FeSi-type RuGe, uniaxially strained by -1% along [110]; MS2; theoretical lowest direct band-gap energy E_dir 0.311 eV; vs experiment: unstrained RuGe (B20 cubic, P213): band gap = 0.15 eV (ceramic, electrical resistivity)
AgAlSiTe4 (I-4); DFT-HSE06; theoretical lowest direct band-gap energy E_dir 2.416 eV
monoclinic potassium bismuth oxide KBiO₂ (C2/c); DFT-r2SCAN; theoretical lowest direct band-gap energy E_dir 2.149 eV
Al2SiS (I-42d), -1% uniaxial strain along [100]; TASK; theoretical lowest direct band-gap energy E_dir 2.302 eV
tetragonal Pb₅SSe₂Te₂ (I4mm); DFT-PBEsol; theoretical lowest direct band-gap energy E_dir 0.352 eV
orthorhombic SO₂ (Ima2); DFT (LDA); theoretical lowest direct band-gap energy E_dir 3.141 eV
2H-SnS2 (P-3m1), +1.6% uniaxial strain along [11-20]; HSE06+D3(BJ); theoretical lowest direct band-gap energy E_dir 2.740 eV; vs experiment: unstrained SnS2 (P-3m1): smallest direct gap = 2.88 eV (optical measurement)
K2Mg3PbP4 (C222); PBEsol+D3(BJ); theoretical lowest direct band-gap energy E_dir 0.641 eV
ZnSb2S (R3m); rVV10; theoretical lowest direct band-gap energy E_dir 0.244 eV
triclinic lutetium indium gold oxide LuIn₂AuO₆ (P1̄); r²SCAN0+SOC; theoretical lowest direct band-gap energy E_dir 4.593 eV
tetragonal beryllium zinc sulfide BeZnS₂ (P4̄m2), pressure: 1.5 GPa; HSE06+D3(BJ); theoretical lowest direct band-gap energy E_dir 4.137 eV
orthorhombic strontium aluminum telluride SrAl₂Te₄ (Cccm); LMBJ; theoretical lowest direct band-gap energy E_dir 2.114 eV